First-principles data

orthorhombic MnFePtNi [#25], (010)-plane biaxial strain: +3%; DFT-PBE (remark: doubtful); volume: 13.5 Å³/atom
hexagonal PtNiGe [#194]; r2SCAN+rVV10; density of states within about 0.2 eV of the Fermi level: 0.571 states/eV per atom
SiPd [P63/mmc]; revPBE; density of states within about 0.2 eV of the Fermi level: 0.463 states/eV per atom
Zr2NbC3 [Immm], on the lattice of Ta2NbC3; DFT-PBE; density of states within about 0.2 eV of the Fermi level: 0.260 states/eV per atom
monoclinic Al2S3 [#9], (001)-plane biaxial strain: -4.5%; DFT-PBE; computed band gap: 2.65 eV; vs observed: unstrained Al2S3 (P61): band gap 4.1 eV
trigonal ordered Nb0.25Ta0.75Co2 [#156]; MACE-MPA-0 (machine-learned potential); elastic constant C44: 56.32 GPa
CsCl-type RuAl, ε_[001] = +1.6%, uniaxial; DFT-PBEsol; density: 8.020 g/cm³; mean distance to the nearest neighbour: 2.583 Å; shortest distance from Al to its first shell of neighbours: 2.583 Å; longest distance from Al to its first shell of neighbours: 2.583 Å; mean transverse strain: -0.489 %; vs observed: unstrained RuAl (B2, Pm-3m): density 7.95 g/cm³
rocksalt CsBr [#225]; WC; computed band gap: 4.44 eV; vs observed: CsBr (Pm-3m): band gap 7.3 eV
monoclinic AuPd3Sn4 [#12]; DFT-PBEsol; density: 10.13 g/cm³; mean distance to the nearest neighbour: 2.715 Å; lattice constant a: 13.15 Å; lattice constant b: 4.106 Å; lattice constant c: 7.160 Å; β of the conventional cell: 122.8 °
rhombohedral CuAlS2 [#160]; DFT-PBE; volume: 19.1 Å³/atom; vs observed: CuAlS2 (I-42d): volume 18.57 Å³/atom (diffraction)
orthorhombic Mo3Fe3Sn2 [#38], ε_[001] = +1.2%, uniaxial; DFT-PBE; net moment: 0.90 μB/atom
orthorhombic In2Ga4AlP7 [#44]; DFT-PBEsol; computed smallest direct gap: 1.250 eV
tetragonal ordered Ag2Sb0.5As0.5 [#99]; PBE+D3(BJ); computed band gap: 0.00 eV
K2PtCl4 [P4/mmm]; DFT-r2SCAN; volume: 29.2 Å³/atom; vs observed: volume 29.23 Å³/atom (diffraction)
triclinic NaMnO2 [#2], +1% strain along the [001] axis, no transverse cell relaxation; DFT-r2SCAN; net moment: 0.00 μB/atom
orthorhombic PdRuSi2 [#26]; SevenNet-l3i5 (machine-learned potential); shear modulus (Hill average): 55.28 GPa; Young's modulus (Hill average): 150.2 GPa; Poisson's ratio (Hill average): 0.358; longitudinal speed of sound in a polycrystal: 5.741 km/s; transverse speed of sound in a polycrystal: 2.699 km/s; elastic Debye temperature: 371.6 K
HfZrNbN3 [P3m1]; DFT-r2SCAN; computed band gap: 0.00 eV
triclinic K2Fe2Sn2O7 [#2]; PBE+U; largest spin moment on one atom: 4.180 μB
tetragonal ordered Cs0.5Rb0.5SnCl3 [#123]; PET-OMat-S (machine-learned potential) (remark: without LO-TO splitting); top optical phonon: 224 cm-1
Sr2Ti2Sb2OF2 [I4/mmm], on the lattice of Sr2Ti2As2OF2; DFT-r2SCAN; mean distance to the nearest neighbour: 2.373 Å; mean distance from the Sb site to its 4 nearest neighbours: 2.814 Å
trigonal Cd3SeTe2 [#164]; DFT-r2SCAN; density: 7.019 g/cm³; mean distance to the nearest neighbour: 2.958 Å; lattice constant a: 4.201 Å; lattice constant c: 10.39 Å; mean distance from the Cd site to its 6 nearest neighbours: 2.982 Å
hexagonal ordered Ta0.5Nb0.5C [#187]; SevenNet-l3i5 (machine-learned potential); lowest optical phonon at the zone centre (negative if imaginary): 144.8 cm⁻¹
rhombohedral ordered Cd0.5Hg0.5Se [#160], constrained to the CdHgS2 lattice; mBJ; computed smallest direct gap: 0.958 eV
monoclinic Ta7WC6Si2 [#8], ε_[001] = +0.8%, uniaxial; DFT-PBE; density of states within about 0.4 eV of the Fermi level: 0.385 states/eV per atom; energy relative to the unstrained cell: 0.459 meV/atom; uniaxial stress, positive in tension: 1.402 GPa